formula & space group & system & experiment & functional & remark & result \\
\hline
MnCoTe2 & P-3m1 & - & - & PET-OMat-S (machine-learned potential) & - & Hill shear modulus 29.57 GPa; VRH Young's modulus 74.25 GPa; elastic tensor component C$_{11}$ 88.15 GPa; elastic tensor component C$_{12}$ 19.65 GPa; elastic tensor component C$_{13}$ 40.59 GPa; elastic tensor component C$_{33}$ 78.78 GPa \\
TaVO$_5$ & I4mm & - & TaVO5 (Pnma): volume 16.19 Å³/atom (diffraction) & GGA-PBEsol & - & atomic volume 17.0 Å^3/atom \\
hexagonal trilithium phosphide & P6$_3$/mmc & +0.5% biaxial strain in the (11-20) plane & - & GGA-PBEsol & - & lowest optical phonon frequency at Γ (imaginary shown as negative) 126.8 cm^-1 \\
AlB$_2$N$_2$P & P3m1 & - & - & r²SCAN & doubtful & harmonic mean of the directional hole effective masses 0.366 m₀ \\
vanadium(IV) selenide & P$\bar{3}$m1 & +0.75% biaxial strain in the (0001) plane & - & PBE+D3(BJ) & - & atomic volume 18.9 Å^3/atom \\
MgHgZnS$_3$ & P3m1 & -1.6% biaxial strain in the (0001) plane & - & GGA-PBEsol & without LO-TO splitting & highest-frequency Γ mode without LO–TO splitting 372 cm^-1 \\
lanthanum orthoniobate & Cmmm & on the lattice of YNbO4 & - & GGA-PBE & - & harmonic mean of the directional hole effective masses 1.186 m₀ \\
Co3PtSi8 & Cmmm & - & - & SevenNet-l3i5 (machine-learned potential) & - & Hill shear modulus 32.24 GPa; VRH Young's modulus 90.73 GPa \\
ReSSe & P-3m1 & - & - & PBE+D3(BJ) & - & bulk elastic modulus 55 GPa \\
SrPbPI & Pmm2 & - & - & PBE+D3(BJ) & without LO-TO splitting & highest-frequency Γ mode without LO–TO splitting 273 cm^-1 \\
Rb$_2$PbSnBr$_6$ & P4/mmm & - & - & GGA-PBE & - & electron effective mass m* 0.18 m₀ \\
LaCuO$_2$ & P3m1 & - & LaCuO2 (3-layer polytype, R-3m): highest zone-centre phonon 652 cm⁻¹ (powder, Raman) & SevenNet-0 (machine-learned potential) & doubtful; without LO-TO splitting & highest-frequency Γ mode without LO–TO splitting 375 cm^-1 \\
chromic bromide & - & atomically thin sheet, +0.5% biaxial strain in its plane & - & optB86b-vdW & - & IP 6.38 eV \\
δ-titanium(III) nitride & - & - & formation enthalpy -336.6 kJ/mol, or -1.744 eV/atom (face-centred cubic, 298 K) & GGA-PBEsol & - & formation energy -1.91 eV atom⁻¹ \\
fluorite zirconium(IV) oxide & - & - & volume 11.34 Å³/atom (diffraction) & LAK & - & atomic volume 11.3 Å^3/atom \\
Fe$_3$Pt$_2$Ni$_3$ & Pmmm & +4.5% shear strain between [100] and [010] & - & r²SCAN & - & electronic density of states near the Fermi level (within about 0.2 eV) 0.517 states/eV per atom; near-E$_F$ spin polarization -48.20 %; maximum local spin moment 3.237 Bohr magnetons \\